crystal	space group	system	observed	method	remark	result
MgPbSSe	Pmm2	-	-	PBEsol	-	formation energy -0.8 eV/atom
AlB₃N₂P₂	R3m	-	-	PBEsol	-	volume 10 Å³/atom
GeRb₂Se₃	C2/m	-2.4% axial strain in the [001] direction	GeRb2Se3 (C2/m): a = 13.885, b = 7.133, c = 9.984 Å (X-ray diffraction, on the paper's own axes)	PBEsol	-	lattice constant a 13.77 Å; lattice constant b 7.087 Å; lattice constant c 9.746 Å; density 4.006 g/cm³; mean distance to the nearest neighbour 2.684 Å; shortest distance from Se to its first shell of neighbours 2.308 Å
W4CrN5	I4/m	at 3 GPa	-	PBEsol	doubtful	spin polarisation near the Fermi level 21.38 %
Br₂LaN₂Sb	Pmm2	-	-	PBEsol	doubtful: it includes the strain energy of another functional's geometry	formation energy -0.6 eV/atom
CdO₄Zn₃	Pm	-	CdO4Zn3 (alloy, P63mc): band gap 2.46 eV (film, near-band-edge luminescence)	PBE0@PBE	-	theoretical band gap 2.7 eV
SeZn	-	-	volume 22.55 Å³/atom (diffraction)	PET-OMat-S (machine-learned potential)	-	volume 24 Å³/atom
H3TeCCl3	P21/c	-	volume 18.84 Å³/atom (diffraction)	rev-vdW-DF2	-	volume 19 Å³/atom
Cd₃HgS₂Se₂	P3m1	-	-	RPBE	-	formation energy -0.6 eV/atom
AlGaN₂	Pm	-	-	PBE	-	theoretical band gap 2.5 eV
Pt₂TaTe₆	C2/m	-	-	r²SCAN+D3(BJ)	-	mean distance from the Te site to its 3 nearest neighbours 2.734 Å
Li2MgMnPd4	R-3m	-	-	PBE	doubtful: it includes the strain energy of another functional's geometry	formation energy -0.5 eV/atom
MnPTe₃	-	two-dimensional crystal, biaxial strain ε∥ = +3%	-	PBE	-	density of states within about 0.2 eV of the Fermi level 0.787 states/eV per atom; spin polarisation near the Fermi level -42.67 %; largest spin moment on one atom 1.718 μB
AgCo₄Rh	P6̄	-	-	revPBE	-	density of states within about 0.2 eV of the Fermi level 0.820 states/eV per atom; spin polarisation near the Fermi level -67.08 %; largest spin moment on one atom 1.890 μB
PtPdGeSi	Pmc21	-0.8% uniaxial strain along [001]	-	r2SCAN	-	density of states within about 0.2 eV of the Fermi level 0.238 states/eV per atom; energy relative to the unstrained cell 0.625 meV/atom; uniaxial stress, positive in tension -1.461 GPa
GeSi₃Ti₂Zr₂	Pm	-	-	LDA	-	density of states within about 0.2 eV of the Fermi level 0.326 states/eV per atom